Calculated properties

At the DFT (PBEsol) level, an ultrathin sheet of WSeS (tungsten sulfide selenide) (remark: doubtful) shows a valence band maximum below the vacuum level of 5.25 eV.
At the DFT (PBE) level, the (10-11) surface of alpha-Ga2O3 in R-3c (4.2 Å film) shows a valence band maximum below the vacuum level of 7.04 eV.
At the PW91 level, a sheet of Hf3TiSSe7 in Cm (1 layer) shows a valence band maximum below the vacuum level of 5.55 eV.
According to DFT (PBE), the (100) surface of polar orthorhombic hafnium(IV) oxide in Pca21 (10.5 Å film) has a valence band maximum below the vacuum level of 7.02 eV.
At the HSE06@PBE level, the (11-20) surface of AlInN2 in R3m (8.2 Å film) shows a valence band maximum below the vacuum level of 5.97 eV.
At the DFT (PBE) level, an ultrathin sheet of AlGaCl6 shows a valence band maximum below the vacuum level of 7.88 eV.
According to r2SCAN meta-GGA, the (110) surface of Ba2YTaO6 in Fm-3m (9.0 Å film) has a valence band maximum below the vacuum level of 5.49 eV.
According to PBE+D3, the (100) surface of Mg2SnSiN4 in I-4 (9.4 Å film) has a valence band maximum below the vacuum level of 4.96 eV.
As measured, CuInSe2 (I-42d) has an ionisation energy of 5.65 eV (single crystal, (011) face, photoelectron spectroscopy). According to DFT (PBE), the (110) surface of chalcopyrite copper indium selenide in I-42d (8.3 Å film) has a valence band maximum below the vacuum level of 5.02 eV.
According to optB88-vdW, an ultrathin sheet of alpha-hafnium chloronitride (2 layers) has a valence band maximum below the vacuum level of 6.52 eV.
At the r2SCAN meta-GGA level, the (010) surface of HfSnO4 in P21/c (9.6 Å film) shows a valence band maximum below the vacuum level of 8.17 eV.
At the PBE+rVV10L level, the (100) surface of CdZn2S3 in I-4m2 (7.9 Å film) shows a valence band maximum below the vacuum level of 5.98 eV.
At the rev-vdW-DF2 level, an ultrathin sheet of HfZrSe4 in C2/m (2 layers) shows a valence band maximum below the vacuum level of 5.69 eV.
At the rSCAN level, the (11-20) surface of GaAlN2 in R3m (6.3 Å film) shows a valence band maximum below the vacuum level of 6.04 eV.
At the HSE06 hybrid DFT level, an ultrathin sheet of In8Te4SeS3 (remark: doubtful) shows a valence band maximum below the vacuum level of 5.54 eV.
According to HSE06@PBE, the (110) surface of thortveitite-type Mg2As2O7 in C2/m (10.3 Å film) has a valence band maximum below the vacuum level of 9.07 eV.
According to TPSS, the (010) surface of LiSrSb in Pnma (9.5 Å film) has a valence band maximum below the vacuum level of 3.01 eV.
Measurements on GaAs (F-43m) find an ionisation energy of 5.47 eV (vacuum-cleaved surface). According to HSE06 hybrid DFT, the (11-20) surface of wurtzite gallium monoarsenide (4.0 Å film) has a valence band maximum below the vacuum level of 5.92 eV.
According to DFT (PBEsol), a sheet of Zr4S4TeSe3 (remark: doubtful) has a valence band maximum below the vacuum level of 5.48 eV.
According to vdW-DF, the (110) surface of chalcopyrite silver gallium disulfide (6.1 Å film) has a valence band maximum below the vacuum level of 6.02 eV.
At the HSE06 hybrid DFT level, the (10-10) surface of Al5InSb6 in P31m (13.1 Å film) shows a valence band maximum below the vacuum level of 5.31 eV.
According to PBE+D3(BJ), an ultrathin sheet of In5GaSe6 in Cm (1 layer) (remark: doubtful) has a valence band maximum below the vacuum level of 5.89 eV.
At the WC level, the P_C defect in a sheet of C (carbon) (1 in 32) shows a valence band maximum below the vacuum level of 4.39 eV.
As measured, SiO2 (amorphous) has an ionisation energy of 9.4 eV. According to DFT (PBEsol), the (100) surface of low cristobalite (silicon(IV) oxide) (7.5 Å film) has a valence band maximum below the vacuum level of 8.02 eV.